With rVV10, we obtain for C3H12AlN in R3m, No. 160 (P = 2 GPa) (remark: doubtful) a me* of 1.90 m_0.

Calculations on AlBi2Ga in Pmm2, No. 25 (+3% equibiaxial strain in (001)) with HSE06 yield a theoretical E_gap of 0.00 eV.

With PBEsol, we obtain for BiF6Ir in R-3, No. 148 a harmonic mean of the directional hole effective masses of 2.690 m_0.

Calculations on Y2Ag2HfZrS8 in C2/m with HSE06 yield a theoretical Eg (direct) of 1.592 eV.

With HSE06+D3, we obtain for C10H10Au2Cl2N2O2 in P-1, No. 2 a theoretical Eg (direct) of 3.202 eV.

With r²SCAN-L, we obtain for CaMgNi4 in F-43m, No. 216 a density of states N(E) averaged over approximately EF ± 0.2 eV of 1.098 states/eV per atom.

With TPSS, we obtain for SrO6Br2 in C2/c (remark: doubtful) a me* of 1.33 m_0.

Calculations on monostrontium ruthenate (SrRuO3) in P63mc, No. 186 (P = 20 GPa) with WC yield a density of states N(E) averaged over approximately EF ± 0.2 eV of 0.663 states/eV per atom.

Calculations on bismuth oxyselenide (Bi2O2Se) in I4/mmm, No. 139 (uniaxially strained by -2.4% along [100]) with HLE17 yield a theoretical Eg (direct) of 1.630 eV.

Calculations on PtNi3Ge4 in Pm with r2SCAN yield a unit-cell edge length a of 5.407 Å, a b-axis lattice constant of 3.517 Å, a c of 5.936 Å, a density of 9.734 g cm⁻³, an average distance from each atom to its closest neighbor of 2.368 Å and a β angle of the conventional unit cell of 90.11 °.

With r2SCAN, we obtain for KLiNb2S6 in R3, No. 146 a harmonic mean of the directional hole effective masses of 0.806 m_0.

Calculations on Pt2Si3 in P63/mmc (at 4 GPa) with LAK yield a volume of 15.7 Å³/atom.

With mBEEF, we obtain for Se6Te2VW3 in P-6m2, No. 187 (remark: doubtful: it includes the strain energy of another functional's geometry) a formation energy from the elements of -0.41 eV/atom.

With r2SCAN, we obtain for V7Cr6 in R-3m a density of 6.749 g cm⁻³, an average distance from each atom to its closest neighbor of 2.424 Å, a unit-cell edge length a of 4.694 Å, a c of 25.86 Å and a mean radius of the first coordination shell around the vanadium site of 2.756 Å.

As measured, CoGeMn (P63/mmc) has an ordered moment of 2.4 μB (hexagonal Ni2In-type, for Mn, NMR). Calculations on CoGeMn in P63/mmc, No. 194 with LDA yield a density of states N(E) averaged over approximately EF ± 0.2 eV of 0.818 states/eV per atom, a spin polarization around the Fermi energy of -17.91 %, a largest local magnetic moment (spin contribution) of 2.206 μ_B, a magnetocrystalline anisotropy per atom (positive favours an easy axis over an easy plane) of -0.014 meV per atom, a K_MCA (> 0 for an easy axis) of -0.193 MJ/m³ and an orbital magnetic moment μL of the most magnetic species of 0.017 μ_B.

Calculations on PtCu4In in P-6m2 with MACE-MPA-0 (machine-learned potential) yield a volume of 14.5 Å³/atom.